Simulation summary

* BiInZnNi (#156), +1.5% biaxial strain in the (0001) plane: PBEsol strain normal to the (0001) plane -0.973 %
* Sn₂HfS₅Se, 2D form, -2.4% biaxial strain in its plane: PBE0@PBE ionization potential 6.79 eV
* zinc-blende magnesium selenide (#216): PBE+D3(BJ) (remark: without LO-TO splitting) top optical phonon 279 cm⁻¹
* HfTa₂C₃ (#139): PET-OMat-S (machine-learned potential) energy of formation -0.78 eV per atom
* vanadium(V) oxide arsenate (VAsO₅) (#2), +3% biaxial strain in the (001) plane, other dimensions held: LDA (remark: doubtful) hole mass (harmonic mean over directions) 7.518 m_e
* H₂CdGeO₄ (#6), -3% biaxial strain in the (001) plane: PBE+D3(BJ) computed band gap 1.41 eV
* W₂MoN₃ (#190), +1% biaxial strain in the (11-20) plane: PBEsol (remark: doubtful: the cell's symmetry or starting geometry may have kept it from a lower structure) density of states within about 0.4 eV of the Fermi level 0.551 states/eV per atom, energy relative to the unstrained cell 4.782 meV/atom
* PbCdSeTe (R3m): PBEsol energy of formation -0.39 eV per atom
* WC-type tungsten mononitride: r²SCAN volume 10.2 Å³ per atom [measured: volume 10.23 Å³/atom (diffraction)]
* ordered HgS₀.₆₂₅Se₀.₃₇₅ (#156), +1.6% uniaxial strain along [0001]: PET-OMAD-S (machine-learned potential) volume 26.7 Å³ per atom
* SnHgS₂ (#187): rev-vdW-DF2 volume 30.5 Å³ per atom
* TiPtIr2Si4 (Pm): PBEsol density 10.40 g/cm³, mean distance to the nearest neighbour 2.425 Å, lattice constant a 5.423 Å, lattice constant b 3.565 Å, lattice constant c 6.112 Å, β of the conventional cell 90.41 °
* LaCa₂CP (#99), +1.5% biaxial strain in the (001) plane: PET-OMAD-S (machine-learned potential) volume 24.6 Å³ per atom
* CdSnO3 (C2/m): PBEsol volume 14.0 Å³ per atom
* Rb2Zr2O5 (P4/mmm): PBEsol energy of formation -2.78 eV per atom
* TiZrCaPbO₆ (#216): SevenNet-0 (machine-learned potential) energy of formation -2.73 eV per atom
* ordered MgS₀.₈Se₀.₂ (#160): PBEsol density 2.351 g/cm³, mean distance to the nearest neighbour 2.455 Å, lattice constant a 4.033 Å, lattice constant c 49.45 Å, mean distance from the Mg site to its 4 nearest neighbours 2.471 Å
* beta-LaSc3B4O12 (R32), -3% uniaxial strain along [1-100]: PET-OMat-S (machine-learned potential) volume 11.3 Å³ per atom [measured: unstrained LaSc3B4O12 (Cc): volume 11.10 Å³/atom (diffraction)]
* ordered In₀.₂₅Ga₀.₇₅P (#160): PBEsol mean electron mass 0.12 electron masses
* Co3NiSi8 (Cmmm), at 10 GPa: MACE-MPA-0 (machine-learned potential) volume 12.5 Å³ per atom
* fluorite-type cobalt disilicide: LDA volume 12.3 Å³ per atom [measured: volume 12.87 Å³/atom (diffraction)]
* ordered Ta₀.₂₅Nb₀.₇₅S₂ (#10): SevenNet-l3i5 (machine-learned potential) bulk modulus 63 GPa
* wurtzite MgTe (P63mc): PBE lowest optical phonon at the zone centre (negative if imaginary) 39.42 cm⁻¹, mean electronic relative permittivity 5.480, long-wavelength refractive index (mean over directions) 2.341, birefringence (extraordinary less ordinary index) 0.026
* AlGa₄In₃As₈ (#6): PET-OMat-S (machine-learned potential) elastic Debye temperature 283.0 K